Simulation summary

Q: What does PET-MAD-S 1.6 (machine-learned potential) give for Sn3P4 (P63/m)?
A: The formation energy is 0.23 eV/atom.

Q: What does DFT-PBE give for Ga3AlO6 (R32, #155) (R32 ordered phase, 38% dissimilar pairs)?
A: The formation energy is -2.11 eV/atom.

Q: What does LAK give for LaBi2FeO6 (R3) (at 10 GPa) (remark: doubtful)?
A: The hole mass (harmonic mean over directions) is 2.104 m_e.

Task: estimate the rigid-ion Morse (force field) result for BaTiO3 (Amm2) (remark: doubtful).
Answer: volume 12.8 Å³/atom
When it is measured, the volume is 12.85 Å³/atom (diffraction).

Q: What does DFT (LDA) give for K3CrF6 (Fm-3m, #225)?
A: The theoretical band gap is 2.22 eV.

Task: estimate the DFT (LDA) result for BaSrHfTiO6 (Pmm2, #25) (-4.5% equibiaxial strain in (001), other strain components zero).
Answer: lowest optical phonon at the zone centre (negative if imaginary) -112.2 cm⁻¹, mean electronic relative permittivity 5.185 and long-wavelength refractive index (mean over directions) 2.277

Task: estimate the SevenNet-0+D3(BJ) (machine-learned potential) result for Mg2PBr (R3m, #160).
Answer: lowest optical phonon at the zone centre (negative if imaginary) 42.40 cm⁻¹

Q: What does GLLB-SC give for MgCdF4 (Cmmm, #65) (ε_biax = +1.5% in the (010) plane)?
A: The theoretical smallest direct gap is 7.899 eV.

Task: estimate the PET-MAD-S 1.6 (machine-learned potential) result for HfWO4 (Pc, #7).
Answer: lowest optical phonon at the zone centre (negative if imaginary) 116.2 cm⁻¹

Q: What does optB88-vdW give for Janus SnSSe (P3m1, #156)?
A: The volume is 25.5 Å³/atom.

Task: estimate the DFT-PBEsol result for ZrTa4C5 (R-3m, #166).
Answer: volume 11.3 Å³/atom

Q: What does DFT (LDA) give for GdBi (Fm-3m) (+0.8% biaxial strain in the (111) plane) (remark: doubtful)?
A: The density of states within about 0.2 eV of the Fermi level is 0.158 states/eV per atom and the spin polarisation near the Fermi level is 14.95 %.

Q: What does vdW-DF-C09 give for MgZnTe2 (R-3m, #166)?
A: The density of states within about 0.2 eV of the Fermi level is 0.231 states/eV per atom and the mean Fermi velocity is 4.298 10⁵ m/s.

Task: estimate the WC result for InAlPAs (Pmm2, #25) (pressure: 1.5 GPa).
Answer: volume 23.8 Å³/atom

Q: What does RPBE give for In2Al3P2As3 (R3m, #160) (ε_biax = -0.5% in the (11-20) plane)?
A: The electron effective mass is 0.09 m_e.

Task: estimate the AM05 result for rock-salt germanium selenide (ε_biax = +1.5% in the (001) plane).
Answer: volume 22.2 Å³/atom
Measurements on unstrained GeSe (Pnma) find a volume of 22.57 Å³/atom (diffraction).